Calculated properties

According to r2SCAN + one-dimensional multiphonon theory with HSE06 coupling, a sulfur–oxygen defect pair (S(Si)–O(i)) in Si (net spin 0 μB at charge +2 and 1 μB at charge +1) (remark: such values missed their lab check badly, and real capture can be far faster) has a hole capture cross section by direct multiphonon emission at 300 K for the defect in charge state +1 of 3e-16 cm². At the DFT-r2SCAN level, BAs in F-43m (under a constant hydrostatic pressure of 4 GPa, in tension along [111], other stresses relaxed, stress and strain counted from the hydrostatic state) shows a dilatation at 15% applied strain in tension of 13.1 %, a dilatation at 17.5% applied strain in tension of 15.5 % and a dilatation at 20% applied strain in tension of 17.8 %. At the harmonic transition-state theory on rev-vdW-DF2 level, decomposition of adsorbed CHOH to adsorbed CH and adsorbed OH on the Ir(100) surface (remark: this method missed its lab check on barriers) shows a log10 kf(200 °C) in s⁻¹ of 8.1, a log10 kf(300 °C) in s⁻¹ of 8.8, a log10 kf(400 °C) in s⁻¹ of 9.4 and a log10 of the reverse rate constant in s⁻¹ at 300 °C, per site at unit coverages of 1.3. According to r2SCAN+rVV10, the etch step *ZnF + *O + HF(g) + HF(g) → *ZnF-F + *O-H + HF(g), where F is shared with Zn and Zn (HF splitting its H-F bond over ZnF and O, with a second HF as the proton's relay) on fluorinated wurtzite ZnO(10-10) at an F density of 11.9 per square nanometre (at a site with one Zn that starts bonded to O at 1.88, O at 1.93, O at 1.99 and F at 2.05 Å, 1.34 nm² cell) (remark: the saddle covers only a later part of the step; the saddle may be that of another motion; the surface is metastable, as it has a lower form; so low a frequency is only rough) has a transition-state imaginary frequency ν‡ (lower limit) of 22 1/cm. According to DFT-r2SCAN, Mg_Ga at the Ga core of the vacancy-type Frank partial dislocation in GaAs in F-43m, #216 (Burgers vector 1/3⟨111⟩, line along ⟨110⟩, fault plane (111), lowest core structure found, one defect per 16.0 Å of line) has a distance between Mg and its closest neighboring atom at the core, charge -1 of 2.59 Å, a net atomic charge of Mg at the dislocation core from Löwdin population analysis, charge state -1 of 1.41 e, a separation between the most favourable binding site and the centre of the dislocation core in charge state -1 of 5.4 Å and an excess Voronoi volume, in the undecorated dislocation core, of the lowest-energy site for defect charge -1 of 13.6 %. According to DD-PBE0 on HSE06 geometries, cadmium at a substitutional site (Cd(C)) in cubic diamond (C) (charge +1, spin 3/2, about Td symmetry, nucleus: C with 4 C at 1.54 to 1.56 Å, 2.55 Å from the atom with the most spin, mean of 12 alike) has an A_iso(¹³C) of 2.75 MHz, a dipolar part of the ¹³C hyperfine interaction, (A∥ − A_iso)/2 of -0.38 MHz and a local spin population from Voronoi analysis of 0.014 electrons. At the HSE06 ΔSCF on r2SCAN geometries level, an O atom (of a hydroxyl; neighbours Zn at 1.94 Å (which has 4 O), In at 2.06 Å (5 O); H at 0.987 Å; 0.99 Å from the defect) at interstitial H (charge +1; as a hydroxyl; nearest metals Zn at 2.5 Å, In at 2.7 Å, Zn at 2.7 Å, In at 2.8 Å and In at 3.5 Å) in a-In–Ga–Zn–O with cation ratio In:Ga:Zn = 2:1:2 (remark: a learned potential made the glass; includes a lasting rearrangement of the glass; without the cell's charged background, about 0.2 eV higher per unit of positive charge) shows a ΔBE(O 1s) relative to the O mean in the defect-free film of 1.53 eV. At the LDA on rescaled PBEsol geometries level, the (501) surface of W in Im-3m (unreconstructed, vicinal to (100)) (remark: not checked against measurements) shows a WF of 4.33 eV. Experimentally, W (Im-3m) has a work function of 4.55 eV (experimental value from the review of Kawano). At the r2SCAN on HSE06 geometries level, a nitrogen antisite on the boron site (N(B)) in BN in F-43m, #216 (charge -1, spin 1/2, about Cs symmetry, nucleus: B with 4 N at 1.48 to 1.58 Å, 1.48 Å from the atom with the most spin, mean of 2 alike) (remark: in a test radical the isotropic part was over 25% off the all-electron value) shows an isotropic component of the boron-11 hyperfine interaction of -15.3 MHz and a ¹¹B anisotropic hyperfine constant b (A∥ = a + 2b) of 1.98 MHz. According to ωB97M-V//ωB97X-D3(BJ), the gas-phase dissociation Hf(NMe2)3(OSiH3)⁺ → Hf(NMe2)3 + SiH3O⁺ (rearranged) (remark: not checked against measurements) has a dissociation energy D_0 of 5.15 eV. At the harmonic transition-state theory on rev-vdW-DF2 level, AlH3(N(CH3)3)* → AlH2(N(CH3)3)* + H* on Rh(111) precovered with 6.0 Cl per nm² (1.01 nm² cell) (remark: this method missed its lab check on clean surfaces' barriers; the saddle has no imaginary mode on a rigid slab; the saddle is mainly another motion than the bond's breaking; may be too fast, as any rise to the separated fragments isn't counted) shows a log10(reaction probability per collision from the gas) at 300 °C, site blocking by the layer ignored of 0.0. According to harmonic transition-state theory on rev-vdW-DF2, the reaction MoCp(CO)2(NO)* → Mo(cyclo[CCHCHCHCH])(CO)2(NO)* + H* on Mo(321) precovered with 10.8 H per nm² (1.67 nm² cell) (remark: this method missed its lab check on clean surfaces' barriers; an adsorbed state may be short-lived; may be too fast, as any rise to the separated fragments isn't counted) has a log10 kf(200 °C) in s⁻¹ of -1.7, a log10 kf(300 °C) in s⁻¹ of 0.7 and a log10 kf(400 °C) in s⁻¹ of 2.5. At the r2SCAN on PBEsol geometries level, C interstitial at the 1/2⟨111⟩ 71° mixed dislocation in Ta in Im-3m, #229 (Burgers vector 1/2⟨111⟩, line along ⟨111⟩, glide plane (110), one defect per 8.5 Å of line) (remark: this method missed its lab check) shows an Eb to the dislocation, positive if attractive of 0.47 eV. At the r2SCAN with a full core hole level, an O atom (neighbours Ga at 1.86 Å (which has 4 O), Zn at 1.97 Å (5 O), Zn at 2.03 Å (4 O), Zn at 2.07 Å (4 O)) in amorphous In-Ga-Zn oxide (In:Ga:Zn = 1:3:6) (defect-free, quenched sample 6, 1 eV broadening, energy scale calibrated to ZnO's measured peak) (remark: not checked against measurements; a learned potential made the glass) shows an O K-edge XANES peak cross-section (only peak) of 1.24 Mb. According to r2SCAN+rVV10, the removal of one surface atom as SiBr4(g) on initially bare 4H-SiC(11-20), after adsorbing 7.5 Br per nm² (1.07 nm² cell) (remark: not checked against measurements; an upper bound) has an E_rem, lowest value among the sites found, any ligands sourced from the surface of 3.91 eV. According to HSE06 on r2SCAN geometries, InAs (F-43m) with Hg on 3.12% of the In sites (5.6×10²⁰ cm⁻³) (periodic array of neutral dopants, at the undoped r2SCAN+rVV10 lattice, no spin-orbit coupling) (remark: this method missed its lab check) has a calculated doped-minus-undoped band gap difference using the host-like band edges of -0.081 eV.